Simulation summary

KSrBr3 (Cmcm, no. 63)
functional: HSE06 hybrid DFT
calculated widest gap near the Fermi level: 5.502 eV
calculated gap between filled and empty levels: 5.502 eV

CsHSe (P-1, no. 2), neutral H interstitial, 36-atom cell
functional: DFT-LDA
calculated widest gap near the Fermi level: 1.765 eV
calculated gap between filled and empty levels: 0.448 eV

Tl2ZrS3 (P21/m, no. 11)
functional: HSE06 hybrid DFT
calculated widest gap near the Fermi level: 1.421 eV
calculated gap between filled and empty levels: 1.421 eV

ZnCrAlS4 (Imma, no. 74), neutral Cr antisite on the Al site, 28-atom cell
functional: r2SCAN+rVV10
calculated widest gap near the Fermi level: 1.321 eV
calculated gap between filled and empty levels: 1.321 eV

InGa3S4 (R3m), neutral Ga interstitial, 32-atom cell
functional: HSE06+D3(BJ)
calculated widest gap near the Fermi level: 1.497 eV
calculated gap between filled and empty levels: 0.000 eV

Rb5AuO2Po (P4/mmm), neutral Rb vacancy (10-fold site), 36-atom cell
functional: r2SCAN meta-GGA
calculated widest gap near the Fermi level: 1.475 eV
calculated gap between filled and empty levels: 0.000 eV

NbS3-I (P-1, no. 2)
functional: r2SCAN+SOC
calculated widest gap near the Fermi level: 0.473 eV
calculated gap between filled and empty levels: 0.473 eV
expt.: band gap = 1.0 eV (photoconduction edge)

SrHOI (C2/m, no. 12), Br on the I site, 25% Br
functional: r2SCAN meta-GGA
calculated widest gap near the Fermi level: 4.612 eV
calculated gap between filled and empty levels: 4.612 eV